Calculated properties

When orthorhombic Ca₃MgTiN₄ (Pnna, no. 52) is calculated with HSE06 hybrid DFT, the computed smallest direct gap is 3.25 eV. We ran HSE06 hybrid DFT on tetragonal Cd₃Te₂Br₂ (P4̄m2, no. 115) and found that its computed smallest direct gap is 1.89 eV. We ran HSE06 hybrid DFT on orthorhombic Ca₂ZnP₂ (Cmc2₁, no. 36) and found that its computed smallest direct gap is 2.01 eV. When CaInCl3 (R-3) is calculated with HSE06 hybrid DFT, the computed smallest direct gap is 4.47 eV. When monoclinic Bi₂InTe₄I (C2/m, no. 12) is calculated with HSE06 hybrid DFT, the computed smallest direct gap is 1.28 eV. When monoclinic TiNbSbO₆ (P2₁/c, no. 14) is calculated with HSE06 hybrid DFT, the computed smallest direct gap is 3.04 eV. When monoclinic NaSbS2 (C2/c) is calculated with HSE06 hybrid DFT, the computed smallest direct gap is 1.31 eV. Measurements on NaSbS2 (alloy, Fm-3m) find a smallest direct gap of 2.0 eV (film, optical absorption). When rhombohedral CsSnF₃ (R3m, no. 160) is calculated with r²SCAN+rVV10, the computed smallest direct gap is 3.49 eV. When monoclinic MgP₄ (P2₁/c, no. 14) is calculated with HSE06 hybrid DFT, the computed smallest direct gap is 1.29 eV. We ran HSE06+D3 on rhombohedral Na₃Li₃Te₂F₂ (R3̄m, no. 166) and found that its computed smallest direct gap is 3.92 eV, its crystal density is 3.91 g/cm³ and its energy above the lowest-energy combination of other phases is 75 meV per atom. When monoclinic CsTaB₂O₆ (Cm, no. 8) is calculated with PBE0, the computed smallest direct gap is 6.23 eV, the computed fundamental gap including spin–orbit effects is 5.76 eV and the crystal density is 4.88 g/cm³. When orthorhombic CsBr₃ (Pnma, no. 62) is calculated with HSE06 hybrid DFT, the computed smallest direct gap is 3.36 eV. When WOBr4 (I4) is calculated with HSE06 hybrid DFT, the computed smallest direct gap is 1.88 eV. We ran HSE06 hybrid DFT on orthorhombic KSn₃As₃ (Pnma, no. 62) and found that its computed smallest direct gap is 1.10 eV. We ran HSE06 hybrid DFT on SnGeF4 (P21) and found that its computed smallest direct gap is 5.20 eV. We ran HSE06 hybrid DFT on orthorhombic Li₄TiCuP₃ (Imm2, no. 44) and found that its computed smallest direct gap is 1.96 eV. We ran HSE06 hybrid DFT on NaBiF4 (P3) and found that its computed smallest direct gap is 6.68 eV. We ran HSE06 hybrid DFT on rhombohedral TlOBr (R3̄m, no. 166) and found that its computed smallest direct gap is 1.26 eV. We ran r2SCAN meta-GGA on monoclinic SrCaSnO₄ (P2₁, no. 4) and found that its computed smallest direct gap is 3.73 eV. We ran r²SCAN+rVV10 on Sr3OI4 (P-1) and found that its computed smallest direct gap is 3.78 eV. When monoclinic NaHSe (P2₁/m, no. 11) is calculated with rev-vdW-DF2, the computed smallest direct gap is 2.42 eV. We ran HSE06 hybrid DFT on LaAcF6 (Pm-3) and found that its computed smallest direct gap is 8.14 eV. When cubic RbBaCoF₆ (F4̄3m, no. 216) is calculated with r²SCAN+U, the computed smallest direct gap is 3.85 eV. We ran HSE06 hybrid DFT on beta-NaAlO₂ and found that its computed smallest direct gap is 5.74 eV.